Calculated properties

Measurements on HgIn2S4 (Fd-3m) find a volume of 22.57 Å³/atom (diffraction). r2SCAN gives HgIn2S4 in I-4, tetragonal a volume of 26 Å³/atom.